compound	symmetry	system	theory	remark	result	lab value
L12 Pd3Sn	Pm-3m	(111) surface, 7.0 Å film	GGA-PBE	-	E_surf 1.1 J m⁻²	-
α-cristobalite SiO2	P41212	(001) surface, 8.7 Å film	HSE06@PBE	-	theoretical min. direct gap 5.516 eV	bulk SiO2 (P42/mnm): optical gap = 8.75 eV (single crystal, 290 K, optical absorption threshold)
WMoTe4	Pmn21	sheet, 1 layer	optB86b-vdW	doubtful: it includes the strain energy of another functional's geometry	formation energy from the elements -0.1 eV atom⁻¹	-
Ga₂CO	R3m, No. 160	(112̄0) facet, 4.9 Å film	GGA-PBEsol	-	E_surf 1.4 J m⁻²	-
FeTeSe	Pmn2₁, No. 31	-	GGA-PBE	-	a-axis lattice constant 3.759 Å; cell length b 5.022 Å; c-axis lattice parameter 6.028 Å	-
MgAlB₄	Immm, No. 71	Hg(Al), 1 in 4	r2SCAN meta-GGA	-	DOS within ~0.4 eV of E_F 0.158 states/eV per atom	-
Ta₂C (tantalum hemicarbide)	Pbcn, No. 60	(001) facet, 5.4 Å film	GGA-PBEsol	-	work function 3.9 eV	-
InGaSeTe	R3m, No. 160	ultrathin sheet, 3 layers	SCAN	doubtful	ionization potential (IP) 4.4 eV	-
C49 titanium disilicide	-	-	LDA (VWN)	-	DOS within ~0.4 eV of E_F 0.296 states/eV per atom	-
Sr₂ZrTiO₆	I4/m, No. 87	N(O) (6-fold site), 4.17% N	r2SCAN meta-GGA	-	a-axis lattice constant 5.653 Å; c-axis lattice parameter 8.150 Å; average nearest-neighbor distance at the 2-coordinate dopant site 2.057 Å; volume change per atom 0.546 %	-
Fe2CoNi	I4/mmm	-	GGA-PBE	-	DOS within ~0.2 eV of E_F 1.003 states/eV per atom; mean Fermi velocity ⟨v_F⟩ 2.930 10⁵ m/s; spin polarisation of the electronic states near the Fermi level -68.40 %; largest local spin magnetic moment μ_spin 2.693 μB	-
zinc blende titanium carbide	-	Cᵢ (q = 0), 54-atom cell	GGA-PBEsol	-	largest displacement magnitude among host-lattice atoms 0.566 Å	-
GeSc2Te4	I-4m2	(100) surface, 8.9 Å film	HSE03	-	ionization potential (IP) 5.0 eV	-
CdHg₂ZnS₂Se₂	Pmm2, No. 25	-	PBE0	-	theoretical band gap 1.6 eV	-
TaW	P2/m	-	r2SCAN meta-GGA	-	theoretical band gap 0.0 eV	-
Ba₂SrSn₃O₉	P3̄m1, No. 164	Cl(O) (4-fold site), 1 in 18	r2SCAN meta-GGA	-	a-axis lattice constant 5.908 Å; c-axis lattice parameter 7.297 Å; average nearest-neighbor distance at the 2-coordinate dopant site 2.533 Å; volume change per atom 6.180 %	-
WTi₃Se₅S₃	P3m1, No. 156	-	optB88-vdW	-	DOS within ~0.4 eV of E_F 0.353 states/eV per atom	-
ordered Hf₀.₂₅Ti₀.₇₅O₂	Immm, No. 71	-	GGA-PBE	-	theoretical band gap 2.0 eV	-
MoNi	P4/nmm, No. 129	-	EAM (force field)	doubtful: it relaxed to a cell whose proportions differ from the given one's by over 8%	K_0 155 GPa	-
Pt₃S₂Se₄	P3m1, No. 156	Sb(S) (site 1 of 2), 1 in 8	r²SCAN+D3(BJ)	-	a-axis lattice constant 3.700 Å; c-axis lattice parameter 15.16 Å; average nearest-neighbor distance at the 3-coordinate dopant site 2.637 Å; volume change per atom -0.758 %	-
BN (boron nitride)	-	slab model of the (110) surface, about 9 Å thick	r2SCAN meta-GGA	-	electron affinity χ 4.0 eV	-
GaIn₂P₂As	P3m1, No. 156	Cd(Ga), 1 in 4	DFT-LDA	-	a-axis lattice constant 4.079 Å; c-axis lattice parameter 10.04 Å; average nearest-neighbor distance at the 4-coordinate dopant site 2.552 Å; volume change per atom 1.314 %	-
Si₇C	P4̄3m, No. 215	Cuᵢ (q = 0), 32-atom cell	DFT-LDA	-	DOS within ~0.4 eV of E_F 0.185 states/eV per atom	-
SiC (silicon carbide)	I4̄m2, No. 119	Liᵢ (q = 0), under +1% of biaxial strain in the (001) plane, 32-atom cell, Si-rich	GGA-PBEsol	doubtful: it includes the strain energy of another functional's geometry	defect formation energy 1.7 eV	-